Calculated properties

r2SCAN run on triclinic LiSiBO₄ in P1 finished: cell volume per atom = 9.4 Å³/atom [observed: LiSiBO4 (I-4): volume = 9.29 Å³/atom (diffraction)]
r2SCAN run on rhombohedral CoO(OH) in R3m, NSP calculation finished: bulk modulus = 151 GPa